We ran DFT-LDA on SnVRh2 [I4/mmm, #139] and found that its spin moment of V is 0.92 μB. When α-BeH2 [Ibam] is calculated with RPBE, the bulk modulus is 18 GPa. We ran DFT-LDA on rock-salt VO [Fm-3m] and found that its formation energy is -1.86 eV per atom. Experiment gives it a formation enthalpy of -426.8 kJ/mol, or -2.2116 eV/atom (298 K). We ran DFT (PBE) on pyrite-type MnTe2 and found that its lattice constant a is 6.614 Å. In experiments on it, a = 6.95 Å (C2 (pyrite type), diffraction). When La4Ni3O10 [Cmce] is calculated with RPBE, the volume is 12.8 Å³ per atom. Measurements on La4Ni3O10 (Cmce) find a volume of 12.16 Å³/atom (diffraction). When hexagonal CrH [P63/mmc] is calculated with r2SCAN meta-GGA, the lattice constant a is 2.816 Å and the lattice constant c is 4.536 Å. Measurements on it find a = 2.727 Å (hcp). When In2La2BaS7 [Pbam, #55] is calculated with B3LYP, the calculated least direct gap is 2.68 eV. When calcite CaCO3 is calculated with DFT (PBE), the volume is 12.7 Å³ per atom. Experimentally, it has a volume of 12.25 Å³/atom (297 K, diffraction). When Li4GeS4 [Pnma] (on the r2SCAN structure) is calculated with mBJ, the calculated band gap is 3.66 eV. As measured, it has a band gap of 4.13 eV (orthorhombic). We ran LAK on orthorhombic MnGdO3 and found that its volume is 12.0 Å³ per atom. When it is measured, the volume is 11.59 Å³/atom (diffraction). We ran SCAN on rock-salt SrO [Fm-3m, #225] (remark: without LO-TO splitting) and found that its highest zone-center phonon frequency is 235 cm⁻¹. Experimentally, SrO (Fm-3m) has a highest zone-centre phonon of 227 cm⁻¹ (infrared dielectric response). We ran revPBE on B1 KH and found that its volume is 24.7 Å³ per atom. As measured, it has a volume of 23.15 Å³/atom (diffraction). When CaBi2 [Cmcm] is calculated with revTPSS, the volume is 30.4 Å³ per atom. Measurements on it find a volume of 30.82 Å³/atom (diffraction). When LiI [Fm-3m] is calculated with LAK, the formation energy is -1.30 eV per atom. When it is measured, the formation enthalpy is -64.8 kcal/mol, or -1.41 eV/atom (single crystal, 298 K). We ran vdW-DF2 on 2-MnP4 and found that its calculated band gap is 0.37 eV. Experiment gives MnP4 (monoclinic 8-layer (8L), C2/c) a band gap of 0.28 eV (single crystal, thermal gap, twice the resistivity activation energy, resistivity vs temperature). We ran HSEsol on PbTl4Te3 [I4/mcm, #140] and found that its calculated band gap is 0.19 eV. Experiment gives PbTl4Te3 (I4/mcm) a band gap of 0.19 eV (tetragonal, single crystal, ellipsometry / UV-vis diffuse reflectance). When MgBr2 [P-3m1, #164] is calculated with DFT (PBE), the lattice constant a is 3.882 Å and the lattice constant c is 7.220 Å. Experiment gives it a = 3.81, c = 6.26 Å (powder X-ray diffraction). We ran r2SCAN meta-GGA on CuSm2BaO5 [Pnma, #62] (remark: 4f moments left out) and found that its spin moment of Cu is 0.62 μB. When GdFe3(BO3)4 [R32] is calculated with HSE06, Reuss's bound, as under hydrostatic pressure, the bulk modulus is 173 GPa. When 2D layered perovskite Cs3Sb2I9 is calculated with vdW-DF2, the calculated band gap is 1.47 eV. As measured, Cs3Sb2I9 (P-3m1) has a band gap of 2.04 eV (2D layered, approximate). When zincochromite (Cr2ZnO4) is calculated with r²SCAN+U, with HSE06's ε∞, the static dielectric constant is 9.2. When B1 RbF is calculated with HSEsol, the bulk modulus is 30 GPa. Experimentally, it has a bulk modulus of 28 GPa (single crystal, from single-crystal elastic constants). We ran revPBE+D3 on naquite (FeSi) and found that its lattice constant a is 4.377 Å. As measured, it has a = 4.517 Å (B20). When Sm2Mn3Sb4S12 [C2/m] is calculated with PBE0, the volume is 22.3 Å³ per atom. Experimentally, Sm2Mn3Sb4S12 (C2/m) has a volume of 22.05 Å³/atom (293 K, diffraction).